{"compound": "CsCl-type RuAl", "method": "BLYP", "bulk modulus [GPa]": 184, "measured": "bulk modulus = 208 GPa"}
{"compound": "B2 YIr", "space_group": "Pm-3m", "method": "HSE06 hybrid DFT", "volume [Å³ per atom]": 20, "measured": "volume = 19.65 Å³/atom (diffraction)"}
{"compound": "tetragonal CdMoTeO6", "space_group": "P-421m", "method": "MS2", "lattice constant a [Å]": 5.271, "lattice constant c [Å]": 9.125, "measured": "a = 5.284 Å (tetragonal)"}
{"compound": "B1 BaO", "method": "r2SCAN meta-GGA", "volume [Å³ per atom]": 21}